At the GGA-PBEsol level, the (010) ordered Ta₀.₅Nb₀.₅C surface (space group C2/m) (t_film = 4.7 Å) shows a work function Φ of 4.16 eV.
At the GGA-PBEsol level, Mg12Co5Ni (space group C222) shows an electronic density of states near the Fermi level (within about 0.4 eV) of 0.672 states/eV per atom, a degree of spin polarisation around E_F of -29.64 %, a maximum atom-resolved spin moment of 1.091 μ_B and a formation energy referenced to the P6222 phases of Mg₂Ni and Mg₂Co of 6.372 meV per atom.
At the GGA-PBE level, a (110) film of CoFe (about 10 Å thick, with Al for the outermost Fe) shows an electronic density of states near the Fermi level (within about 0.2 eV) of 0.570 states/eV per atom, a degree of spin polarisation around E_F of -28.51 % and a maximum atom-resolved spin moment of 2.733 μ_B.
At the PBE+D3(BJ) level, a nanosheet of Ta₂WS₆ (space group Cm) (1 layer thick) shows an electronic density of states near the Fermi level (within about 0.2 eV) of 0.542 states/eV per atom.
At the GGA-PBE level, the neutral Si vacancy (site 2 of 4) in CoNi₃Si₈ (space group C2/m) (36-atom simulation cell) shows an electronic density of states near the Fermi level (within about 0.4 eV) of 0.251 states/eV per atom.
According to GGA-PBE, the (010) GeSi₂C₂Sn surface (space group Cm) (t_film = 3.4 Å) has an electron affinity χ of 3.59 eV.
At the WC level, SrPbHfTiO6 (space group I-4) shows a computed energy gap of 2.54 eV.
According to r2SCAN+rVV10, S on the Se site (site 2 of 4) in NbW₃Se₈ (space group P6̄m2) (1 out of 24) has an a-axis length of 3.333 angstrom, a c-axis lattice parameter of 26.09 angstrom, an average distance from the impurity site to the 3 nearest atoms of 2.416 angstrom and a lattice volume change on a per-atom basis of -0.484 %.
At the WC level, the (112̄0) MgZnSSe surface (space group P3m1) (t_film = 10.0 Å) (remark: doubtful: it includes the strain energy of another functional's geometry) shows a surface energy γ of 0.50 J m⁻².
At the PET-MAD-S 1.6 (machine-learned potential) level, SrSnP (space group P4/nmm) shows a V/N of 28.6 A^3/atom.
According to DFT-LDA, a nanosheet of CdCl2-type nickel iodide (2L) (remark: not the ground state) has an ionization potential (IP) of 5.26 eV.
According to r2SCAN+rVV10, Sn on the Sb site in Bi₄Sb₂Te₉ (space group P1̄) (1 out of 4) has an a-axis length of 4.345 angstrom, a lattice parameter b of 10.74 angstrom, a c-axis lattice parameter of 11.52 angstrom, an average distance from the impurity site to the 6 nearest atoms of 3.103 angstrom and a lattice volume change on a per-atom basis of -0.572 %.
According to GLLB-SC, a nanosheet of ordered W₀.₇₅Mo₀.₂₅S₂ (space group Cm) (1 layer thick) has a computed minimum direct band gap of 2.488 eV. Experimentally, W0.75Mo0.25S2 (alloy, P63/mmc) has a band gap of 2.27 eV (1 layer, 300 K, scanning tunnelling spectroscopy).
At the GGA-PBE level, In on the Zr site in ordered Zr₀.₅Hf₀.₅O₂ (space group P2₁/m) (1 out of 4) shows a total spin magnetic moment of the cell of 1 μ_B and a maximum atom-resolved spin moment of 0.524 μ_B.
According to DFT-LDA, the (110) rock-salt lanthanum monoselenide surface (t_film = 12.7 Å) has a work function Φ of 2.68 eV.
According to GGA-PBEsol, EuGeN₂ (space group P3m1) has a formation energy per atom of -0.45 eV/atom.
According to SevenNet-l3i5 (machine-learned potential), potassium sodium niobate (KNaNb₂O₆) (space group R3) has a Hill-averaged shear modulus G_H of 22.28 GPa, a Hill-averaged Young's modulus of 62.58 GPa, an ω_max(Γ) of the simulation cell of 883.2 cm-1, a formation energy referenced to the R3c phases of NaNbO₃ and KNbO₃ of 11.02 meV per atom, a VRH Poisson's ratio of 0.404 and a polycrystalline longitudinal sound velocity of 5.699 km s⁻¹. As measured, K0.5Na0.5NbO3 (alloy, Amm2) has a Young's modulus of 102 GPa (298 K, poled ceramic, constant field). As measured, KNaNb2O6 (alloy, Amm2) has a shear modulus of 54.6 GPa (ultrasonic interferometry at 2.7-10.8 GPa).
At the GGA-PBE level, N on the O site (6-fold site) in SrCu₂O₃ (space group Pmmn) (dopant: N, 16.7%) shows an a-axis length of 4.085 angstrom, a lattice parameter b of 11.07 angstrom, a c-axis lattice parameter of 3.809 angstrom, an average distance from the impurity site to the 2 nearest atoms of 1.831 angstrom and a lattice volume change on a per-atom basis of 4.155 %.
At the SCC-DFTB (tight binding) level, hcp silver shows a V/N of 19.3 A^3/atom. Measurements on it find a volume of 17.81 Å³/atom (diffraction).
According to HSE06@PBE, a (101̄0)-oriented surface of cadmium sulfide (CdS) (space group P6₃/mmc) (t_film = 9.9 Å) has an ionization potential (IP) of 6.27 eV. Measurements on CdS (P63mc) find an ionisation energy of 7.21 eV.
At the DFT-LDA level, ordered Sn₀.₅Si₀.₅C (space group P4̄m2) shows a formation energy referenced to the F4̄3m phases of SiC and SnC of 96.55 meV per atom.
At the r2SCAN+rVV10 level, a nanosheet of HfPtS₄ (space group P2/m) (3L) (remark: doubtful: the cells may differ in a second way, such as a distortion that only some of them made, so their differences needn't come from the stated change) shows an electron affinity χ of 5.26 eV.
At the GGA-PBE level, MgIn2S4 (space group Fd-3m) shows an a-axis length of 10.89 angstrom, a ρ of 3.930 g/cc, an average distance from each atom to its closest neighbor of 2.537 angstrom and an average distance from In to its 6 nearest neighbors of 2.648 angstrom. When it is measured, a = 10.687 Å (spinel) and the density is 4.132 g/cm³ (spinel, X-ray density).
According to DFT-LDA, Ti on the Nb site in VTaNbC₃ (space group P3m1) (1 out of 4) (remark: doubtful: the cells may differ in a second way, such as a distortion that only some of them made, so their differences needn't come from the stated change) has an electronic density of states near the Fermi level (within about 0.4 eV) of 0.378 states/eV per atom.